cubic BP; LDA; cell volume per atom 11.3 Å^3/atom; vs expt.: volume 11.77 Å³/atom (diffraction)
KFeCr2O8 (#12), +2% (001) biaxial strain; PBE; hole effective mass (harmonic mean over directions) 2.995 mₑ; largest on-site spin moment 3.893 μB; energy relative to the unstrained structure 2.782 meV per atom; average of the two in-plane principal stresses (tension taken as positive) 1.532 GPa
Ta3Pt3Ge2Si (#174); PBE; cell volume per atom 16.0 Å^3/atom
BiScSe2Te, free-standing 2D crystal; revTPSS; CBM depth below vacuum 5.04 eV
NbMo3 (#65), +2% strain applied along the [010] axis; PET-OMat-S (machine-learned potential); cell volume per atom 16.5 Å^3/atom
GeBi4Te7 (#164); GFN1-xTB (tight binding); cell volume per atom 28.9 Å^3/atom
BiSbTe3, sheet; HSE06; theoretical direct gap Eg,dir 1.379 eV
Cd4SSeTe2 (Pm), at 1 GPa; LDA; cell volume per atom 29.1 Å^3/atom
TiHfC2 (#186); LDA; mass density 7.777 g/cm³; mean NN distance 2.017 Å; unit-cell parameter a 3.601 Å; lattice parameter c 9.521 Å; ⟨d⟩ from the Hf site to its 4 NNs 2.148 Å
TaWSe4, sheet, +1% uniaxial strain in its plane, at right angles to a shortest lattice vector; SevenNet-l3i5 (machine-learned potential); energy relative to the unstrained structure 0.713 meV per atom; 2D uniaxial stress σ (positive in tension) 0.680 N/m
CaLa2S4 (I-42d); r2SCAN; cell volume per atom 23.6 Å^3/atom
K4Ag2AsBi (#38), +3% (001) biaxial strain; PBEsol; cell volume per atom 33.1 Å^3/atom
GaInPSb (#25), +2% (001) biaxial strain; PET-OMAD-S (machine-learned potential); cell volume per atom 27.2 Å^3/atom
Sc5Ga2N7 (R-3m), +1.5% biaxial strain in the (0001) plane; PBE; lattice strain Δd/d0 of the (0001) planes -0.653 %
HfSn (#62); WC (remark: doubtful); mean density of states in a window of roughly ±0.2 eV centred on EF 0.241 states/eV per atom
α-CsPbI3 (Pm-3m); AM05; E_f -1.31 eV per atom; vs expt.: CsPbI3 (Pnma): formation enthalpy -538.9 kJ/mol (solution calorimetry in DMSO)
MnFePtNi (Pmm2); PBE; unit-cell parameter a 2.728 Å; cell parameter along the b axis 3.584 Å; lattice parameter c 5.398 Å; mass density 11.47 g/cm³; mean NN distance 2.600 Å; distance from manganese to the closest atom in its first coordination shell 2.596 Å
tetragonal MoSi2; CHGNet 0.3.0 (machine-learned potential); Voigt–Reuss–Hill shear modulus 40.77 GPa; isotropic Young's modulus in the Voigt–Reuss–Hill (VRH) scheme 115.1 GPa; relative energy E_rel (reference: P6222 structure) 26.17 meV per atom; Poisson's ratio νH in the Hill approximation 0.412; longitudinal wave velocity of the polycrystalline aggregate 6.620 km/s; polycrystalline transverse sound velocity 2.565 km/s; vs expt.: shear modulus 191 GPa, Young's modulus 440 GPa (at room temperature), Poisson's ratio 0.15 (single crystal, ultrasonic pulse echo at room temperature)
CaMn4O8 (R-3m); MS2; mean density of states in a window of roughly ±0.4 eV centred on EF 0.191 states/eV per atom; DOS spin polarization near EF -100 %; largest on-site spin moment 2.301 μB
Pt2Ni2SiGe3 (#6); LDA; mean density of states in a window of roughly ±0.2 eV centred on EF 0.361 states/eV per atom
B1-MoN; r2SCAN; E_f -0.08 eV per atom; vs expt.: MoN (phase not stated): formation enthalpy -17 kcal/mol
Al2PN (#115); PET-OMAD-S (machine-learned potential); elastic stiffness constant C44 79.90 GPa
WMo (#65), +0.8% (100) biaxial strain; CHGNet 0.3.0 (machine-learned potential); lowest zone-centre optic mode frequency (negative when imaginary) 80.63 cm^-1
Na3TaO8 (#121); MACE-MPA-0 (machine-learned potential) (remark: doubtful: it relaxed to a cell whose proportions differ from the given one's by over 8%); elastic stiffness constant C11 91.66 GPa; elastic stiffness constant C12 40.93 GPa; elastic stiffness constant C13 22.03 GPa; elastic stiffness constant C33 42.57 GPa; elastic stiffness constant C44 12.21 GPa
CaS (Fm-3m), on the lattice of CaSe; PBEsol; me* 0.47 mₑ
Ni4GeSi3 (#146), -3% (0001) biaxial strain; PBEsol; lattice strain Δd/d0 of the (0001) planes 3.594 %
SnSi3 (#160); GFN1-xTB (tight binding); cell volume per atom 24.1 Å^3/atom
Sb2Se3, free-standing 2D crystal; PBE; CBM depth below vacuum 4.46 eV
Cs2Ag2TiTe4 (P42/mcm); r2SCAN; hole effective mass (harmonic mean over directions) 0.408 mₑ
Ag2CrNiO4 (#15); r2SCAN; largest on-site spin moment 2.770 μB
SrCaAsBr (#123); PBEsol (remark: without LO-TO splitting); top zone-centre optical mode 174 cm^-1
In2AlAs3 (P3m1), -3.6% uniaxial strain along [11-20], other dimensions held; PBE; theoretical bandgap 0.00 eV